{"compound": "orthorhombic PSi", "space_group": "Cmc21, no. 36", "experiment": "a = 3.526, b = 20.563, c = 13.666 Å (293 K, diffraction, on the paper's own axes)", "method": "MS2", "a [Å]": 3.511, "unit-cell parameter b [Å]": 20.483, "lattice constant c [Å]": 14.925}
{"compound": "SSiZr", "space_group": "P4/nmm, no. 129", "experiment": "volume 16.95 Å³/atom (diffraction)", "method": "HSEsol", "V/N [Å³ per atom]": 16.5}
{"compound": "beta-Ag2MoO4", "method": "DFT-PBE", "remark": "the highest of several", "Γ-point LO phonon wavenumber [cm-1]": 827}
{"compound": "D-type Er2S3", "method": "revTPSS", "a [Å]": 10.097, "unit-cell parameter b [Å]": 3.963, "lattice constant c [Å]": 17.446, "β [degrees]": 98.71}
{"compound": "B1 PbS", "experiment": "a = 5.94 Å (295 K, synchrotron X-ray powder diffraction)", "method": "MS2", "a [Å]": 5.938}
{"compound": "Ba2B6O9(OH)4", "space_group": "P21", "system": "on the r2SCAN structure", "method": "r²SCAN with independent particles and HSE06's gap, where absorption reaches 1 per μm", "computed optical band gap [eV]": 7.88}
{"compound": "CdCl2-type Cl2Ni", "space_group": "R-3m, no. 166", "method": "r²SCAN+D3, with HSE06's ε∞", "static k value": 5.2}
{"compound": "GaP", "experiment": "band gap 2.2 eV (p-type)", "method": "r²SCAN+D3", "computed band-gap energy [eV]": 1.82}